SevenNet-0 (machine-learned potential) run on trigonal CuGaO2 (P3m1) finished: average volume per atom = 12.3 Å^3/atom; vs observed: CuGaO2 (R-3m): volume 11.32 Å³/atom (diffraction)
DFT-PBEsol run on monoclinic SiO2 (C2/c), -2.25% biaxial strain parallel to (001), zero out-of-plane strain finished: effective mass of electrons = 0.76 m0; vs observed: SiO2 (amorphous): electron mass 0.5 m_e (film, tunnelling effective mass, thermally grown thin oxide, Fowler-Nordheim tunnelling)
DFT-PBEsol run on tetragonal MgZnO2 (P4mm), +1.5% [001] uniaxial strain finished: static εr = 16.6
DFT-PBE run on monoclinic Pd4B3 (C2/c) finished: average DOS within approximately ±0.4 eV of the Fermi level = 0.322 states/eV per atom
DFT-PBEsol run on LuNbS6, atomically thin sheet, uniaxial strain εyy = +3%, y in-plane and ⊥ shortest lattice vector finished: in-plane transverse strain = -0.235 %
MACE-MPA-0 (machine-learned potential) run on tetragonal Ba2ZrPbO6 (P4/mmm) (remark: without LO-TO splitting) finished: ω_max(Γ) = 634 1/cm
DFT-PBEsol run on ReW3Se6Te2, atomically thin sheet finished: average DOS within approximately ±0.2 eV of the Fermi level = 0.197 states/eV per atom
PET-MAD-S 1.6 (machine-learned potential) run on SnSi9 (R3m) finished: ΔEf = 0.07 eV/atom
r2SCANh run on trigonal Ge5Si (P-3m1), -1% equibiaxial strain in (0001) finished: calculated lowest direct band-gap energy E_dir = 0.865 eV
DFT-r2SCAN run on cubic ThPdSn (F-43m) finished: hole effective mass mh* harmonically averaged over directions = 0.267 m0
DFT-r2SCAN run on trigonal HfTiNbN3 (P-3m1), +3% strain along the [0001] axis, no transverse cell relaxation finished: average DOS within approximately ±0.4 eV of the Fermi level = 0.402 states/eV per atom, strain energy per atom = 12.54 meV/atom, applied uniaxial stress (σ > 0 for tension) = 12.68 GPa
PBE+D3(BJ) run on hexagonal SnSbF (P-6m2) finished: average DOS within approximately ±0.2 eV of the Fermi level = 0.476 states/eV per atom, Fermi velocity averaged over the Fermi surface = 6.984 10⁵ m/s
DFT-PBE run on orthorhombic WMo3C4 (Pmm2), +2.4% equibiaxial strain in (001) finished: average volume per atom = 10.8 Å^3/atom
PBE+D3(BJ) run on Bi2Se3 (Immm) finished: calculated electronic band gap = 0.00 eV; vs observed: Bi2Se3 (tetradymite, R-3m): band gap 0.27 eV (298 K)
MACE-MPA-0 (machine-learned potential) run on trigonal InGa3As4 (P3m1) finished: average volume per atom = 25.3 Å^3/atom
DFT-PBEsol run on GeSb2Se2Te2, atomically thin sheet, in-plane strain: +3.6%, biaxial (remark: doubtful) finished: electron affinity χ = 4.44 eV
DFT-r2SCAN run on monoclinic Ta3NbN4O4 (Cm) finished: average volume per atom = 13.5 Å^3/atom
DFT-PBE run on trigonal GaVCGe (P3m1) finished: average volume per atom = 16.1 Å^3/atom
PBE+D3(BJ) run on trigonal TiSSe (P3m1) finished: average volume per atom = 19.3 Å^3/atom
DFT (LDA) run on cubic AgCu2Sb (F-43m) finished: average volume per atom = 15.7 Å^3/atom
DFT (LDA) run on cubic ZnCdNi4O8 (F-43m) finished: ΔEf = -1.17 eV/atom
r2SCAN+rVV10 run on GeS (F-43m) finished: average volume per atom = 27.3 Å^3/atom; vs observed: GeS (Pnma): volume 20.54 Å³/atom (diffraction)
DFT (LDA) run on monoclinic Sc2InAlN4 (P2/m), +2.25% [001] uniaxial strain finished: calculated electronic band gap = 1.34 eV
DFT-PBE run on rhombohedral InAl4Sb5 (R3m) finished: average volume per atom = 31.6 Å^3/atom